{"compound": "trigonal Mn2Co3Ge", "space_group": "No. 164", "method": "MACE-MPA-0 (machine-learned potential)", "average volume per atom [Å3/atom]": 11.8}
{"compound": "AlMo", "space_group": "C2/m", "method": "hybrid DFT (HSE06)", "average volume per atom [Å3/atom]": 15.1}
{"compound": "C10H6Br2N2O4", "space_group": "P-1", "method": "HSE06+D3", "average volume per atom [Å3/atom]": 12.7}
{"compound": "hexagonal NaScSe2", "space_group": "No. 194", "method": "PET-OMAD-S (machine-learned potential)", "average volume per atom [Å3/atom]": 22.8}
{"compound": "rhombohedral TaSi6C3Ge4", "space_group": "No. 160", "method": "DFT-PBEsol", "average volume per atom [Å3/atom]": 16.3}
{"compound": "orthorhombic Pb3ZrTiRuO9", "space_group": "No. 38", "method": "MACE-MPA-0 (machine-learned potential)", "average volume per atom [Å3/atom]": 13.7}
{"compound": "urea (CH4N2O)", "space_group": "P-421m", "system": "at 6 GPa", "method": "rVV10", "average volume per atom [Å3/atom]": 7.5, "experiment": "CH4N2O (P-421m) at ambient pressure: volume = 9.12 Å³/atom (100 K, diffraction)"}
{"compound": "Hf4BP3", "space_group": "Pm-3m", "method": "DFT-PBEsol", "average volume per atom [Å3/atom]": 16.5}
{"compound": "cubic Cu7Ge", "space_group": "No. 225", "method": "rSCAN", "average volume per atom [Å3/atom]": 11.9}
{"compound": "InGaSTe", "space_group": "Ima2", "system": "at 1.5 GPa", "method": "PET-OMat-S (machine-learned potential)", "average volume per atom [Å3/atom]": 26.7}
{"compound": "K2MnCl4Br2", "space_group": "I4/mmm", "method": "N12", "average volume per atom [Å3/atom]": 27.4}
{"compound": "rhombohedral Hg4BeSe2Te3", "space_group": "No. 160", "method": "DFT-PBEsol", "average volume per atom [Å3/atom]": 29.9}
{"compound": "Ag2CuIn", "space_group": "P3m1", "system": "at 8 GPa", "method": "WC", "average volume per atom [Å3/atom]": 16.1}
{"compound": "tetragonal BaLaTe2F", "space_group": "No. 129", "method": "PET-MAD-S 1.6+D3(BJ) (machine-learned potential)", "average volume per atom [Å3/atom]": 32.6}
{"compound": "rhombohedral ordered Cd0.4Hg0.6S", "space_group": "No. 160", "system": "+1.2% strain applied along the [1-100] axis", "method": "PET-MAD-S 1.6 (machine-learned potential)", "average volume per atom [Å3/atom]": 25.9}
{"compound": "monoclinic NaAuTeSe2", "space_group": "No. 15", "method": "PBEsol+D3", "remark": "doubtful: it relaxed to a cell whose proportions differ from the given one's by over 8%", "average volume per atom [Å3/atom]": 24.6}
{"compound": "trigonal HfSn4Se10", "space_group": "No. 164", "system": "ε_biax = +1.5% in the (0001) plane", "method": "r²SCAN+D3(BJ)", "average volume per atom [Å3/atom]": 26.5}
{"compound": "triclinic C14H12O8S4", "space_group": "No. 2", "system": "+2.4% strain applied along the [100] axis", "method": "rVV10", "average volume per atom [Å3/atom]": 11.1, "experiment": "unstrained C14H12O8S4 (P-1): volume = 11.43 Å³/atom (100 K, diffraction)"}
{"compound": "Cu2CdSnS2Se2", "space_group": "C2", "method": "DFT (r2SCAN)", "average volume per atom [Å3/atom]": 22.8}
{"compound": "monoclinic ordered CoSi0.5Ge0.5", "space_group": "No. 8", "system": "+1.6% strain applied along the [001] axis", "method": "MACE-MPA-0 (machine-learned potential)", "average volume per atom [Å3/atom]": 12.6}
{"compound": "hexagonal gold", "space_group": "No. 191", "method": "PET-MAD-S 1.6 (machine-learned potential)", "average volume per atom [Å3/atom]": 19.0, "experiment": "Au (Fm-3m): volume = 16.96 Å³/atom (diffraction)"}
{"compound": "triclinic FePdSe4", "space_group": "No. 2", "method": "DFT (r2SCAN)", "average volume per atom [Å3/atom]": 18.0}
{"compound": "L10 VPt", "method": "optPBE-vdW", "average volume per atom [Å3/atom]": 14.4, "experiment": "volume = 14.08 Å³/atom (diffraction)"}
{"compound": "L12 TiPd3", "system": "ε_biax = -1.2% in the (111) plane", "method": "DFT-PBEsol", "average volume per atom [Å3/atom]": 14.2, "experiment": "unstrained TiPd3 (Pm-3m): volume = 13.94 Å³/atom (diffraction)"}